compound, space group, case, method, result, expt.
Ga₄Pb₂SiO₁₀, "Fdd2, No. 43", -, r²SCAN, formation energy per atom -2.01 eV/atom, -
AlCuAgLiSe₄, "I4̄, No. 82", -, r2SCAN+rVV10, magnetization M 0.00 Bohr magnetons per atom, -
GaCdAsS, "Pmn2₁, No. 31", -, HSE06, calculated minimum direct band gap 1.49 eV, -
chalcopyrite CdGeP2, I-42d, -, r²SCAN, atomic volume 22.4 Å3/atom, volume = 22.15 Å³/atom (diffraction)
Au₂NiO₄, "I4/mmm, No. 139", -, r2SCAN+U, calculated minimum direct band gap 1.58 eV; calculated band gap in the presence of spin-orbit coupling 1.41 eV, -
Bi₂Pt₂Ba₇, "Imm2, No. 44", -, r2SCAN+rVV10, atomic volume 40.1 Å3/atom, -
Li4Al3Ge3Nb5O25, P1, -, r²SCAN, formation energy per atom -2.56 eV/atom, -
AgGaGe2P4, I-42m, (102) surface, r²SCAN, VBM depth below vacuum 5.25 eV, -
MnTaO4, Cmmm, -, r²SCAN, calculated density 7.33 g/cm3; E_compound − E_competing phases 6 meV/atom; cohesive energy of the solid 6.40 eV/atom, -
TlBiO2, P4mm, -, rev-vdW-DF2, atomic volume 20.1 Å3/atom, -
Sc₃NaO₃N, "Pm3̄m, No. 221", -, "r2SCAN, from the optical spectrum", intraband plasma energy ħω_p 4.31 eV, -
MgV₂O₆ (magnesium metavanadate), "C2/m, No. 12", temperature: 300, "Boltzmann equation in PET-MAD, on a structure that the potential relaxed and DFT didn't", "mean lattice thermal conductivity κ_L at 300 K (BTE, machine learning potential) 4.54 W m-1 K-1; BTE-calculated κ_latt in the direction of easiest heat flow at 300 K (ML interatomic potential) 6.19 W m-1 K-1; phonon thermal conductivity κ_ph in the direction where it is lowest, from the Boltzmann equation with an ML potential at 300 K 3.12 W m-1 K-1; ratio of maximum to minimum directional lattice thermal conductivity at 300 K from the Boltzmann transport equation with a machine learning interatomic potential 1.98; average isotopically pure lattice thermal conductivity at 300 K (BTE, machine-learning potential) 4.56 W m-1 K-1; mode-averaged relative phonon linewidth ⟨Γ/ω⟩ (MLFF + BTE, 300 K) 3.82 %", -
PtPd₄Li₅, "R3̄m, No. 166", -, r²SCAN, formation energy per atom -0.46 eV/atom, -
Th₂Al₃La₂Si₃O₅, "R3̄m, No. 166", -, "Meep, on r2SCAN", wire-grid PER at 365 nm 29.8 dB; wire-grid transmission for the passed polarisation at 365 nm 65 %, -
HgCl2, P63/mmc, -, HSE06+D3, formation energy per atom -0.57 eV/atom, HgCl2 (Pnma): formation enthalpy = -223.4 kJ/mol (298 K)
CdMg₂Sb₆, "I4₁22, No. 98", "carriers: holes, per-atom: 0.1", r²SCAN, "r2SCAN T_c for p-type doping of 0.1 holes per atom 6.9 K; superconducting critical temperature T_c at a hole doping of 0.1 per atom (anisotropic theory, r2SCAN) 7.1 K; r2SCAN electron-phonon coupling constant λ at a doping of 0.1 holes per atom 1.16; ω_log (r2SCAN, 0.1 holes/atom) 6.8 meV", -
LuZnAlC2, P3m1, temperature: 300, Boltzmann equation in r2SCAN, "directionally averaged lattice contribution to the thermal conductivity at 300 K (DFT, r2SCAN) 15.4 W m-1 K-1; worst-direction phonon thermal conductivity k_ph at 300 K (Boltzmann transport, r2SCAN) 13.50 W m-1 K-1; lattice thermal conductivity anisotropy ratio κ_max/κ_min at 300 K (BTE, r2SCAN) 1.21; mean phonon Γ/ω at 300 K (r2SCAN BTE) 1.28 %; r2SCAN BTE coherent share of κ_lat at 300 K 0.85 %", -
rhombohedral antimony, -, -, optB86b-vdW, formation energy per atom 0.00 eV/atom, "Sb (amorphous, IV explosive): formation enthalpy = 2.54 kcal/mol (298 K)"
W₄B₄Se₁₁S, "P3̄m1, No. 164", -, TASK, calculated energy gap 1.58 eV, -
TiSn6O8, P21/c, -, r²SCAN, calculated density 5.62 g/cm3; E_compound − E_competing phases 60 meV/atom; cohesive energy of the solid 4.86 eV/atom, -
FeTe₂ (iron ditelluride), "Pa3̄, No. 205", (100) surface, r2SCAN+rVV10, surface energy γ 0.51 J m-2, -
NiV₂O₆ (nickel metavanadate), "C2/m, No. 12", (001) surface, r2SCAN+U, surface energy γ 0.48 J m-2, -
Ta₅Ti₁₀C₁₂, "P31m, No. 157", -, "r2SCAN, intrinsic part, bands filled at 300 K", intrinsic spin Hall conductivity calculated with r²SCAN -605 ħ/e S/cm, -
Cu₂Pb₄Se₅, "P3̄m1, No. 164", -, r²SCAN, formation energy per atom -0.49 eV/atom, -